{"formula": "tetragonal RbPb2Br5", "sg": "No. 140", "case": "on the r2SCAN+rVV10 structure", "lab value": "optical gap 3.36 eV (tetragonal (NH4)Pb2Br5 type, powder, 300 K, diffuse reflectance UV-Vis)", "xc": "an optimally tuned hybrid with spin-orbit coupling", "calculated smallest direct band-gap energy E_g,dir [eV]": 4.23}
{"formula": "sulvanite Cu3NbSe4", "sg": "P-43m", "xc": "B3LYP", "formation energy from the elements [eV atom⁻¹]": -0.71}
{"formula": "rutile SnO2", "sg": "No. 136", "xc": "r²SCAN+rVV10", "remark": "the highest of several in any direction", "zone-centre longitudinal optic mode frequency [cm^-1]": 753}
{"formula": "trigonal Rb3Sb2Br9", "sg": "No. 164", "lab value": "volume 37.89 Å³/atom (diffraction)", "xc": "BEEF-vdW", "volume per atom [Å³/atom]": 40.0}
{"formula": "columbite-type NiNb2O6", "lab value": "band gap 2.2 eV (columbite-type orthorhombic)", "xc": "r²SCANh", "calculated smallest direct band-gap energy E_g,dir [eV]": 3.91}
{"formula": "wurtzite CdSe", "sg": "P63mc", "lab value": "shear modulus 15.3 GPa, Young's modulus 50 GPa, Poisson's ratio 0.37, C11 70.46 GPa (hexagonal, single crystal, 298 K), C12 45.16 GPa (hexagonal, single crystal, 298 K), C13 39.3 GPa (single crystal, 298 K)", "xc": "SCAN", "aggregate shear modulus [GPa]": 15.0, "orientation-averaged Young's modulus [GPa]": 41.1, "isotropic Poisson's ratio": 0.369, "second-order elastic constant C11 [GPa]": 72.9, "second-order elastic constant C12 [GPa]": 44.3, "second-order elastic constant C13 [GPa]": 38.6}
{"formula": "tetragonal Ba4Ga4SnSe12", "sg": "No. 114", "xc": "r²SCAN", "formation energy from the elements [eV atom⁻¹]": -1.39}
{"formula": "Cs2Ag2TiS4", "sg": "P42/mcm", "case": "on the r2SCAN+rVV10 structure", "lab value": "band gap 2.44 eV (optical absorption)", "xc": "HSE06 with spin-orbit coupling", "calculated band-gap energy [eV]": 2.38}
{"formula": "monoclinic GeP", "sg": "No. 12", "lab value": "band gap 0.9 eV", "xc": "r²SCAN-L", "calculated smallest direct band-gap energy E_g,dir [eV]": 1.16}
{"formula": "Ni31Si12", "sg": "P321", "xc": "vdW-DF3-opt2", "second-order elastic constant C33 [GPa]": 306, "second-order elastic constant C44 [GPa]": 59.2, "second-order elastic constant C66 [GPa]": 69.7}
{"formula": "CsCl-type YAu", "xc": "r²SCAN+D4", "formation energy from the elements [eV atom⁻¹]": -0.91}
{"formula": "olivine LiFePO4", "lab value": "a = 10.337, b = 6.011, c = 4.695 Å (olivine, Pnma setting, X-ray powder diffraction, on the paper's own axes)", "xc": "r²SCAN+D3", "remark": "D3 may have made this false", "lattice parameter along the a axis [Å]": 10.378, "length of lattice vector b [Å]": 5.983, "lattice constant c [Å]": 4.665}
{"formula": "orthorhombic SbSBr", "sg": "No. 62", "lab value": "volume 26.75 Å³/atom (diffraction)", "xc": "HSEsol", "volume per atom [Å³/atom]": 26.6}
{"formula": "defect stannite HgIn2Te4", "case": "on the r2SCAN+rVV10 structure", "lab value": "band gap 0.9 eV (defect stannite, single crystal, 300 K, direct, E perpendicular to c, electroreflectance)", "xc": "LC-ωPBE", "calculated smallest direct band-gap energy E_g,dir [eV]": 5.37}
{"formula": "Ruddlesden-Popper Sr2TiO4", "xc": "B3LYP", "remark": "the highest of several in any direction", "zone-centre longitudinal optic mode frequency [cm^-1]": 704}
{"formula": "C15 GdFe2", "lab value": "net moment 1.31 μB/atom (at 5 K, by SQUID magnetometry, on a polycrystal)", "xc": "AM05", "net magnetic moment μ [μB per atom]": 1.37}
{"formula": "monoclinic SeCl4", "sg": "No. 15", "lab value": "formation enthalpy -188.3 kJ/mol (298 K)", "xc": "r²SCAN-L", "formation energy from the elements [eV atom⁻¹]": -0.43}
{"formula": "B2 NiAl", "lab value": "bulk modulus 166 GPa", "xc": "r²SCAN", "bulk modulus B [GPa]": 179}
{"formula": "CaC2-type CeC2", "xc": "optB88-vdW", "net magnetic moment μ [μB per atom]": 0.00}
{"formula": "monoclinic HfO2", "sg": "P21/c", "lab value": "band gap 5.7 eV (monoclinic)", "xc": "r²SCAN+rVV10, corrected for spin-orbit coupling", "calculated band-gap energy [eV]": 4.59}
{"formula": "hexagonal Be3Al2Si6O18", "sg": "No. 192", "lab value": "C33 283.4 GPa (hexagonal, single crystal, 298 K), C44 66 GPa (beryl, single crystal, adiabatic), C66 86.6 GPa (beryl, single crystal, bending and twisting rods)", "xc": "RPBE", "second-order elastic constant C33 [GPa]": 256, "second-order elastic constant C44 [GPa]": 59.1, "second-order elastic constant C66 [GPa]": 80.6}
{"formula": "B2 HfRu", "sg": "Pm-3m", "lab value": "volume 16.90 Å³/atom (diffraction)", "xc": "r²SCAN+rVV10", "volume per atom [Å³/atom]": 16.7}
{"formula": "double perovskite Cs2TlAgBr6", "xc": "BEEF-vdW", "formation energy from the elements [eV atom⁻¹]": -1.08}
{"formula": "orthorhombic Ba3GeS5", "sg": "No. 62", "case": "on the r2SCAN+rVV10 structure", "lab value": "band gap 3.0 eV (orthorhombic, single crystal)", "xc": "LC-ωPBE", "calculated smallest direct band-gap energy E_g,dir [eV]": 8.32}
{"formula": "2H-WSe2", "case": "on the r2SCAN+rVV10 structure", "lab value": "smallest direct gap 1.71 eV (2H, 77 K, A exciton transition energy, exciton binding not added)", "xc": "LC-ωPBE", "calculated smallest direct band-gap energy E_g,dir [eV]": 5.68}
{"formula": "rock-salt BaTe", "sg": "Fm-3m", "case": "on the r2SCAN+rVV10 structure", "xc": "DD-r²SCANH with spin-orbit coupling", "calculated band-gap energy [eV]": 2.57}
{"formula": "monoclinic CaV2O6", "sg": "No. 12", "lab value": "static permittivity 10.2 (powder, microwave dielectric measurement)", "xc": "revPBE+D3", "remark": "it relaxed far from the starting structure", "total (electronic + ionic) dielectric constant": 19.5}
{"formula": "Tl6SI4", "sg": "P4/mnc", "lab value": "formation enthalpy -595.1 kJ/mol (298 K, EMF)", "xc": "r²SCAN, corrected for spin-orbit coupling", "formation energy from the elements [eV atom⁻¹]": -0.60}
{"formula": "CoTiO3", "sg": "R-3", "lab value": "electronic permittivity 5.18 (ilmenite, single crystal, in the basal plane, 300 K, far-infrared reflectivity fit)", "xc": "revPBE", "high-frequency dielectric constant": 12.3}
{"formula": "orthorhombic Ag8SiS6", "sg": "No. 33", "xc": "r²SCAN-L", "remark": "it relaxed far from the starting structure", "formation energy from the elements [eV atom⁻¹]": -0.28}
{"formula": "triclinic LiSrAl3N4", "sg": "No. 2", "xc": "RPBE", "volume per atom [Å³/atom]": 12.0}
{"formula": "monoclinic Zn2P2S6", "sg": "No. 12", "xc": "HSE06", "volume per atom [Å³/atom]": 22.6}